Calculated properties

At the SevenNet-l3i5 (machine-learned potential) level, rhombohedral CdInAlO4 (R3m) shows a GH of 39.40 GPa, a VRH-averaged elastic modulus E of 108.7 GPa, a C11 of 202.6 GPa, a C12 of 111.0 GPa, a C13 of 117.1 GPa and a C33 of 276.7 GPa.
According to LDA, trigonal GaAlP2 (P3m1) (on the lattice of GaAlAs2) has a GH of 47.01 GPa, a VRH-averaged elastic modulus E of 108.6 GPa, a C11 of 120.5 GPa, a C12 of 23.56 GPa and a C13 of 12.11 GPa.
Experimentally, InP (F-43m) has a shear modulus of 34 GPa, a Young's modulus of 86 GPa, a C11 of 102.2 GPa (zinc-blende, single crystal, 298 K, average of three measurements, ultrasound velocity), a C12 of 56.1 GPa (298 K) and a C44 of 45.6 GPa (298 K). At the r2SCAN+D3(BJ) level, zincblende InP shows a GH of 34.91 GPa, a VRH-averaged elastic modulus E of 89.64 GPa, a C11 of 98.79 GPa, a C12 of 54.29 GPa and a C44 of 47.22 GPa.
At the SevenNet-l3i5 (machine-learned potential) level, cubic SrSnO3 (at 12 GPa) shows a GH of 106.7 GPa, a VRH-averaged elastic modulus E of 271.4 GPa, a C11 of 381.2 GPa, a C12 of 106.3 GPa, a C44 of 90.05 GPa and a Voigt-Reuss-Hill Poisson ratio ν_VRH of 0.271.
According to MACE-MPA-0 (machine-learned potential), tetragonal TaP4 (P4/mmm) has a GH of 68.52 GPa, a VRH-averaged elastic modulus E of 173.3 GPa, a highest Gamma-point phonon wavenumber of the calculated cell of 440.8 cm-1, a Voigt-Reuss-Hill Poisson ratio ν_VRH of 0.265, a polycrystalline longitudinal sound velocity of 5.952 km s⁻¹ and an isotropic aggregate VS of 3.368 km s⁻¹.
At the MACE-MPA-0 (machine-learned potential) level, tetragonal Ca2ZrTaO6 (P4/mmm) shows a GH of 62.76 GPa, a VRH-averaged elastic modulus E of 167.1 GPa, a C11 of 245.4 GPa, a C12 of 166.3 GPa, a C13 of 85.81 GPa and a C33 of 321.2 GPa.
According to PET-OMat-S (machine-learned potential), CoZnO2 (P3m1) has a GH of 33.34 GPa, a VRH-averaged elastic modulus E of 92.30 GPa, a C11 of 182.9 GPa, a C12 of 122.6 GPa, a C13 of 97.73 GPa and a C33 of 193.6 GPa.
According to PBEsol, orthorhombic NaThCuS3 (Cmcm) has a GH of 18.18 GPa, a VRH-averaged elastic modulus E of 47.07 GPa, a Voigt-Reuss-Hill Poisson ratio ν_VRH of 0.295, a polycrystalline longitudinal sound velocity of 3.454 km s⁻¹ and an isotropic aggregate VS of 1.863 km s⁻¹.
According to GFN1-xTB (tight binding), zinc-blende AlP (F-43m) (on the lattice of GaP) has a GH of 35.38 GPa, a VRH-averaged elastic modulus E of 87.68 GPa, a C11 of 89.14 GPa, a C12 of 39.43 GPa, a C44 of 44.83 GPa and a Voigt-Reuss-Hill Poisson ratio ν_VRH of 0.239.
According to EAM (force field), TaW6 (I4/mmm) has a GH of 141.6 GPa, a VRH-averaged elastic modulus E of 365.1 GPa, a C11 of 465.9 GPa, a C12 of 199.8 GPa, a C13 of 201.3 GPa and a C33 of 462.2 GPa.
According to PET-MAD-S 1.6 (machine-learned potential), cubic LiInPtSn (F-43m) has a GH of 16.92 GPa, a VRH-averaged elastic modulus E of 47.78 GPa, a C11 of 98.28 GPa, a C12 of 86.18 GPa, a C44 of 32.65 GPa and a Voigt-Reuss-Hill Poisson ratio ν_VRH of 0.412.
When GaP (zincblende, F-43m) is measured, the C11 is 141.2 GPa (single crystal, 300 K, n-type, 1-8e16 cm-3). When unstrained GaP (F-43m) is measured, the shear modulus is 55.3 GPa (isotropic average of measured elastic constants), the Young's modulus is 140 GPa and the C44 is 70.3 GPa (298 K). When unstrained GaP (zinc blende, F-43m) is measured, the C12 is 65.2 GPa. According to PBEsol, GaP (F-43m) (on the lattice of GaAs) has a GH of 45.90 GPa, a VRH-averaged elastic modulus E of 103.4 GPa, a C11 of 93.47 GPa, a C12 of 22.48 GPa and a C44 of 54.52 GPa.
Measurements on unstrained CaSnO3 (Pnma) find a shear modulus of 88 GPa (powder, ultrasonic interferometry). According to PBE, cubic CaSnO3 (Pm-3m) (on the lattice of SrSnO3) has a GH of 76.32 GPa, a VRH-averaged elastic modulus E of 190.4 GPa, a C11 of 249.8 GPa, a C12 of 63.78 GPa and a C44 of 66.85 GPa.
According to PET-MAD-S 1.6+D3(BJ) (machine-learned potential), marcasite RuP2 has a GH of 129.2 GPa, a VRH-averaged elastic modulus E of 300.4 GPa, a Voigt-Reuss-Hill Poisson ratio ν_VRH of 0.162, a polycrystalline longitudinal sound velocity of 7.139 km s⁻¹, an isotropic aggregate VS of 4.532 km s⁻¹ and a Debye temperature ΘD from the average sound velocity of 610.7 K.
According to EAM (force field), trigonal Ni2CuAl2 (P3m1) has a GH of 16.96 GPa, a VRH-averaged elastic modulus E of 48.17 GPa, a C11 of 123.7 GPa, a C12 of 104.8 GPa, a C13 of 69.86 GPa and a C33 of 166.2 GPa.
According to MACE-MPA-0 (machine-learned potential), trigonal BaSr2Sn3O9 (P-3m1) has a GH of 79.54 GPa, a VRH-averaged elastic modulus E of 199.8 GPa, a C11 of 242.0 GPa, a C12 of 85.98 GPa, a C13 of 83.14 GPa and a C33 of 240.9 GPa.
According to MACE-MPA-0 (machine-learned potential), cubic LaIn3 (Pm-3m) has a GH of 30.71 GPa, a VRH-averaged elastic modulus E of 75.97 GPa, a C11 of 80.01 GPa, a C12 of 32.20 GPa, a C44 of 36.31 GPa and a Voigt-Reuss-Hill Poisson ratio ν_VRH of 0.237.
At the MACE-MPA-0 (machine-learned potential) level, trigonal Cu2ZnSnO4 (P-3m1) shows a GH of 30.50 GPa, a VRH-averaged elastic modulus E of 83.98 GPa, a C11 of 141.7 GPa, a C12 of 73.73 GPa, a C13 of 91.05 GPa and a C33 of 294.0 GPa.
At the PET-OMat-S (machine-learned potential) level, monoclinic Si4GeSn3 (Cm) shows a GH of 37.42 GPa and a VRH-averaged elastic modulus E of 91.96 GPa.
At the MACE-MPA-0 (machine-learned potential) level, orthorhombic SnGeSi2O8 (Pmmm) shows a GH of 132.3 GPa and a VRH-averaged elastic modulus E of 330.9 GPa.
According to PET-OMAD-S (machine-learned potential), Ga2Al4NP5 (P3m1) has a GH of 39.12 GPa, a VRH-averaged elastic modulus E of 102.1 GPa, a C11 of 135.7 GPa, a C12 of 68.06 GPa, a C13 of 50.23 GPa and a C33 of 182.3 GPa.
According to PBE+D3(BJ), monoclinic HfPtS2Se2 (Pm) has a GH of 25.20 GPa, a VRH-averaged elastic modulus E of 63.00 GPa, a Voigt-Reuss-Hill Poisson ratio ν_VRH of 0.250 and a harmonic mean of the directional hole effective masses of 0.712 mₑ.
According to PBE, tetragonal GaIn2NAs2 (I-4m2) (remark: doubtful) has a GH of 32.12 GPa, a VRH-averaged elastic modulus E of 83.36 GPa, a C11 of 120.6 GPa, a C12 of 35.51 GPa, a C13 of 53.42 GPa and a C33 of 92.92 GPa.
According to rigid-ion Morse (force field), monoclinic CoMg3O4 (Pm) has a GH of 29.91 GPa, a VRH-averaged elastic modulus E of 82.69 GPa, a highest Gamma-point phonon wavenumber of the calculated cell of 619.4 cm-1, a Voigt-Reuss-Hill Poisson ratio ν_VRH of 0.382, a polycrystalline longitudinal sound velocity of 6.814 km s⁻¹ and an isotropic aggregate VS of 2.977 km s⁻¹.
At the SevenNet-0 (machine-learned potential) level, rhombohedral RuCo2TiSi4 (R-3m) shows a GH of 50.93 GPa, a VRH-averaged elastic modulus E of 139.7 GPa, a C11 of 299.9 GPa, a C12 of 157.3 GPa, a C13 of 141.8 GPa and a C33 of 194.6 GPa.
According to r2SCAN, tetragonal Cu2HgCl4 (I-42m) has a GH of 2.86 GPa, a VRH-averaged elastic modulus E of 8.20 GPa, a C11 of 25.32 GPa, a C12 of 21.45 GPa and a C13 of 16.60 GPa.
As measured, GaN (P63mc) has a Young's modulus of 295 GPa (nanoindentation). As measured, GaN (wurtzite, P63mc) has a shear modulus of 121 GPa (single crystal, indentation). At the PBE level, rock-salt GaN (Fm-3m) shows a GH of 139.3 GPa, a VRH-averaged elastic modulus E of 340.9 GPa, a C11 of 311.9 GPa, a C12 of 152.5 GPa and a C44 of 202.3 GPa.
At the PET-OMat-S (machine-learned potential) level, GaAl2P2Sb (Imm2) shows a GH of 37.11 GPa and a VRH-averaged elastic modulus E of 93.75 GPa.
At the vdW-DF-cx level, PbTiO2Se (P4/mmm) (remark: doubtful) shows a GH of 58.14 GPa, a VRH-averaged elastic modulus E of 149.4 GPa, a C11 of 258.2 GPa, a C12 of 154.1 GPa, a C13 of 27.78 GPa and a C33 of 174.6 GPa.
According to MACE-MPA-0 (machine-learned potential), trigonal TiSnO (P3m1) (remark: doubtful: it relaxed to a cell whose proportions differ from the given one's by over 8%) has a GH of 18.03 GPa, a VRH-averaged elastic modulus E of 48.67 GPa, a C11 of 130.3 GPa, a C12 of 75.20 GPa, a C13 of 13.48 GPa and a C33 of 70.65 GPa.
According to PET-OMat-S (machine-learned potential), orthorhombic PdAuGe2 (Pmn2_1) has a GH of 23.89 GPa, a VRH-averaged elastic modulus E of 66.28 GPa, a Voigt-Reuss-Hill Poisson ratio ν_VRH of 0.387, a polycrystalline longitudinal sound velocity of 3.544 km s⁻¹, an isotropic aggregate VS of 1.521 km s⁻¹ and a Debye temperature ΘD from the average sound velocity of 195.1 K.
According to PW91, cubic LiIn3 (Pm-3m) (on the lattice of YIn3) has a GH of 7.09 GPa, a VRH-averaged elastic modulus E of 19.45 GPa, a C11 of 36.62 GPa, a C12 of 19.59 GPa, a C44 of 6.27 GPa and a Voigt-Reuss-Hill Poisson ratio ν_VRH of 0.372.